Computed values

Cd4RbAs3 [#166], (0001)-plane biaxial strain: +1%
functional: LDA
average volume per atom: 25.6 Å³/atom
measured: unstrained Cd4RbAs3 (R-3m): volume = 26.70 Å³/atom (200 K, diffraction)

cupric sulfide [#131], ε_[110] = -1.5%, uniaxial
functional: MACE-MPA-0 (machine-learned potential)
E(ε) − E(0): 0.255 meV/atom
uniaxial stress (tension positive): -0.302 GPa

yttrium orthoaluminate [#148], at 4.5 GPa
functional: GGA-PBEsol
unit-cell parameter a: 5.169 Å
cell parameter along the c axis: 14.16 Å
ρ_calc: 4.982 g/cm3
mean distance to the closest neighbouring atom: 1.951 Å
average distance from the Y site to its 3 nearest neighbors: 2.154 Å
measured: YAlO3 (orthorhombic perovskite, Pnma) at ambient pressure: density = 5.35 g/cm³

PbSiO3 [Pm-3m]
functional: revPBE
incompressibility: 181 GPa
measured: PbSiO3 (P2/c): bulk modulus = 52 GPa (synchrotron X-ray diffraction in a diamond anvil cell with helium)